Calculated properties

[PET-OMat-S (machine-learned potential)] Sn₃C₅ [P4̄3m]: softest optical mode frequency at q = 0 (negative if unstable) = 144.8 1/cm
[DFT (PBEsol)] GaPd₂Mg [Cmcm]: softest optical mode frequency at q = 0 (negative if unstable) = 64.29 1/cm, EPC constant λ = 0.485, electron mean free path at room temperature = 9.201 nm
[r2SCAN meta-GGA] GaW₂P [P4mm]: softest optical mode frequency at q = 0 (negative if unstable) = 129.2 1/cm
[r2SCAN meta-GGA] Be₆S₅O [P31m], +1.6% biaxial strain parallel to (0001): softest optical mode frequency at q = 0 (negative if unstable) = 182.8 1/cm, one-third of the trace of the high-frequency dielectric tensor = 4.835, mean long-wavelength refractive index = 2.199, double refraction (ne − no) = 0.013
[r2SCAN meta-GGA] AuMoTiHf [P4mm]: softest optical mode frequency at q = 0 (negative if unstable) = 93.43 1/cm
[DFT (PBEsol)] Al₂In₂P₃Sb [R3m], at the lattice parameters of Ga₂Al₂P₃Sb: softest optical mode frequency at q = 0 (negative if unstable) = 23.89 1/cm
[DFT (PBEsol)] NiTiGe [Pnma], +1.5% (001) biaxial strain, out-of-plane dimension fixed: softest optical mode frequency at q = 0 (negative if unstable) = 105.6 1/cm
[PET-MAD-S 1.6 (machine-learned potential)] IrNbHf₂O₈ [Cmm2]: softest optical mode frequency at q = 0 (negative if unstable) = 57.50 1/cm, Tr(κL)/3 at room temperature = 8.333 W/m·K, lattice thermal conductivity (κxx + κyy + κzz)/3 at room temperature with one isotope per element = 8.353 W/m·K
[HSE06 hybrid DFT] NiPd₂RuGe₂ [P4̄m2], uniaxial strain ∥ [001]: +1%: softest optical mode frequency at q = 0 (negative if unstable) = 82.01 1/cm
[DFT (PBEsol)] CsK2RbAu2P2 [Pm], +2% biaxial strain in the (001) plane: softest optical mode frequency at q = 0 (negative if unstable) = 33.86 1/cm
[r2SCAN+D3(BJ)] IF₅ [Cmc2₁]: softest optical mode frequency at q = 0 (negative if unstable) = -42.15 1/cm
[DFT (PBEsol)] Ge4MgSSe4 [R3m]: softest optical mode frequency at q = 0 (negative if unstable) = 26.05 1/cm
[DFT (PBEsol)] α-SnS [Pnma] (remark: doubtful: it relaxed to a cell whose proportions differ from the given one's by over 8%): softest optical mode frequency at q = 0 (negative if unstable) = 38.29 1/cm, Tr(κL)/3 at room temperature = 2.087 W/m·K, lattice thermal conductivity (κxx + κyy + κzz)/3 at room temperature with one isotope per element = 2.123 W/m·K [experimental value: thermal conductivity 2.42 W/(m K) (single crystal, 300 K, light flash and DSC)]
[SevenNet-l3i5+D3(BJ) (machine-learned potential)] Ga₂SeS [R3m], +1% strain along [11̄00], no Poisson relaxation: softest optical mode frequency at q = 0 (negative if unstable) = 14.45 1/cm
[r2SCAN meta-GGA] Sc2S3 [R-3c], +1.6% biaxial strain in the (11-20) plane: softest optical mode frequency at q = 0 (negative if unstable) = 122.4 1/cm, one-third of the trace of the high-frequency dielectric tensor = 7.401, mean long-wavelength refractive index = 2.720
[r2SCAN meta-GGA] Al₃CuFe₂ [P4/mmm], uniaxial strain ∥ [110]: +0.75% (remark: doubtful: the cells may be in different spin or electronic states, so their differences needn't come from the stated change): softest optical mode frequency at q = 0 (negative if unstable) = 119.2 1/cm
[r2SCAN meta-GGA] vacancy-ordered double perovskite SnCs₂Br₆: softest optical mode frequency at q = 0 (negative if unstable) = 33.10 1/cm, one-third of the trace of the high-frequency dielectric tensor = 3.194, mean long-wavelength refractive index = 1.787, double refraction (ne − no) = 0.000
[DFT (PBEsol)] C49 HfSi₂, +0.5% biaxial strain parallel to (010): softest optical mode frequency at q = 0 (negative if unstable) = 113.3 1/cm
[GFN1-xTB (tight binding)] Si4GeSn3 [Pmm2], +1.6% biaxial strain in the (010) plane, other dimensions held: softest optical mode frequency at q = 0 (negative if unstable) = 51.04 1/cm
[rev-vdW-DF2] PbO [Pnma], P = 3 GPa (remark: doubtful): softest optical mode frequency at q = 0 (negative if unstable) = 16.99 1/cm
[r2SCAN meta-GGA] In₄CuP₄Se [R3m]: softest optical mode frequency at q = 0 (negative if unstable) = 32.29 1/cm
[DFT (PBEsol)] La₂SrSe₂F₄ [I4/mmm], at the lattice parameters of SrLa₂S₂F₄: softest optical mode frequency at q = 0 (negative if unstable) = 69.39 1/cm
[r2SCAN meta-GGA] Zn₅MgS₄Se₂ [P3m1], -2% biaxial strain parallel to (0001): softest optical mode frequency at q = 0 (negative if unstable) = 34.81 1/cm, one-third of the trace of the high-frequency dielectric tensor = 5.401, mean long-wavelength refractive index = 2.324, double refraction (ne − no) = 0.025
[DFT (PBEsol)] Sc₃GeSe₂ [Immm]: softest optical mode frequency at q = 0 (negative if unstable) = 103.0 1/cm
[PET-OMAD-S (machine-learned potential)] Cu₅Ag [P4/mmm], +1.5% strain along [110], no Poisson relaxation: softest optical mode frequency at q = 0 (negative if unstable) = 77.22 1/cm
[Stillinger-Weber (force field)] Zn₃Hg₂CdS₆ [Pmm2]: softest optical mode frequency at q = 0 (negative if unstable) = 33.00 1/cm
[PET-MAD-S 1.6 (machine-learned potential)] AlGaSc [Pmma]: softest optical mode frequency at q = 0 (negative if unstable) = 53.38 1/cm
[PET-MAD-S 1.6 (machine-learned potential)] CuSrO₂ [Cmcm], P = 7.5 GPa: softest optical mode frequency at q = 0 (negative if unstable) = 68.53 1/cm
[MACE-MPA-0+D3(BJ) (machine-learned potential)] RuSrTeO₆ [P312], uniaxial strain ∥ [0001]: -0.8%: softest optical mode frequency at q = 0 (negative if unstable) = 122.7 1/cm
[PET-OMat-S (machine-learned potential)] In3Al4P4As3 [R3m], at 1 GPa: softest optical mode frequency at q = 0 (negative if unstable) = 32.34 1/cm
[DFT (PBEsol)] Ga₂Au₂ScCa [P3̄m1], P = 8 GPa: softest optical mode frequency at q = 0 (negative if unstable) = 78.87 1/cm
[DFT (PBEsol)] Sn₂MoHfS₈ [C2/m], -0.75% biaxial strain parallel to (010): softest optical mode frequency at q = 0 (negative if unstable) = -57.01 1/cm